Au3 Br6 Cl1 I2 [C2/m, no. 12] by GGA-PBEsol → formation energy from the elements -0.14 eV atom⁻¹
VFeGa [I4mm] by LDA (remark: doubtful: it includes the strain energy of another functional's geometry) → formation energy from the elements -0.28 eV atom⁻¹
NiPtCuAl5 [P4mm] by OFR2 (remark: doubtful: it includes the strain energy of another functional's geometry) → formation energy from the elements -0.44 eV atom⁻¹
La1 O1 Sc1 [P4/nmm, no. 129] by TM → formation energy from the elements -1.75 eV atom⁻¹
Ca1 Mg1 P4 Si2 [I-4, no. 82] by PET-MAD-S 1.6+D3(BJ) (machine-learned potential) → formation energy from the elements -0.62 eV atom⁻¹
211 MAX phase Nb2AlC by HSE → formation energy from the elements -0.68 eV atom⁻¹
Ge6 Mo1 V2 [C222, no. 21] by r²SCAN → formation energy from the elements -0.10 eV atom⁻¹
Ag1 Ge2 Te3 [C2/c, no. 15] by r²SCAN → formation energy from the elements -0.02 eV atom⁻¹
Ba2 Br1 H3 [P-3m1, no. 164] by RPA@r2SCAN → formation energy from the elements -1.17 eV atom⁻¹
As2 Pd4 Sb2 Zr3 [I-42m, no. 121] by r²SCAN → formation energy from the elements -0.81 eV atom⁻¹
As3 Ga1 In3 Sb1 [Amm2, no. 38] by GGA-PBEsol → formation energy from the elements -0.17 eV atom⁻¹
C1 Co2 [Pbcn, no. 60] by HSE → formation energy from the elements 0.63 eV atom⁻¹; vs lab value: C1 Co2 (Pnnm): formation enthalpy = 16.7 kJ/mol (298 K)
Cd2 Cu2 Mg1 O5 [Cm, no. 8] by HSE (remark: not the ground state) → formation energy from the elements -1.14 eV atom⁻¹
Hg2 Pb1 Se6 Zn3 [Pmm2, no. 25] by PET-MAD-S 1.6 (machine-learned potential) → formation energy from the elements -0.56 eV atom⁻¹
As1 Be1 P1 Sn1 [I212121, no. 24] by GGA-PBEsol → formation energy from the elements -0.19 eV atom⁻¹
TaMoN2 [P-6m2] by HSE → formation energy from the elements -0.71 eV atom⁻¹
PbV2O6 [P-31m] by HSE → formation energy from the elements -2.10 eV atom⁻¹; vs lab value: PbV2O6 (Pnma): formation enthalpy = -1842 kJ/mol (room-temperature solution calorimetry)
BaZn2Bi2 [P-3m1] by vdW-DF-C09 → formation energy from the elements -0.29 eV atom⁻¹
TaRh2 [Immm] by PET-OMat-S (machine-learned potential) → formation energy from the elements -0.42 eV atom⁻¹
Ba3SrZn3H14 [P31m] by SevenNet-l3i5 (machine-learned potential) → formation energy from the elements -0.23 eV atom⁻¹
In5 Ni1 Pd8 [Amm2, no. 38] by MACE-MPA-0 (machine-learned potential) → formation energy from the elements -0.42 eV atom⁻¹
Cs2LaYO4 [P2/m] by revTPSS → formation energy from the elements -2.62 eV atom⁻¹
cubic K3ScF6 [Fm-3m] by GGA-PBEsol → formation energy from the elements -3.27 eV atom⁻¹
Co1 Cu1 Ni4 W2 [P4/mmm, no. 123] by GGA-PBEsol → formation energy from the elements 0.18 eV atom⁻¹
Al4 Au3 Ge1 La2 [P-4m2, no. 115] by PET-OMat-S (machine-learned potential) → formation energy from the elements -0.75 eV atom⁻¹
Bi1 Mg1 S1 Se1 [R3m, no. 160] by TPSS (remark: doubtful: it includes the strain energy of another functional's geometry) → formation energy from the elements -0.70 eV atom⁻¹
Ba2 F6 Fe1 [I4/mmm, no. 139] by HSE (remark: doubtful: it includes the strain energy of another functional's geometry) → formation energy from the elements -3.55 eV atom⁻¹
As1 Cd2 P3 Pb1 Sn1 [P1, no. 1] by rMS-RPBEl (remark: doubtful: it includes the strain energy of another functional's geometry) → formation energy from the elements 0.01 eV atom⁻¹
Zr3VC2P2 [P-3m1] by r2SCAN+SOC (remark: doubtful: it includes the strain energy of another functional's geometry) → formation energy from the elements -1.10 eV atom⁻¹
In4 P1 Sb3 [I-42m, no. 121] by LAK → formation energy from the elements -0.34 eV atom⁻¹
PbSiO4 [F-43m] by r²SCAN → formation energy from the elements -1.62 eV atom⁻¹
Ag1 Ge1 In1 Te4 Zn1 [I-4, no. 82] by LDA (remark: doubtful: it includes the strain energy of another functional's geometry) → formation energy from the elements -0.04 eV atom⁻¹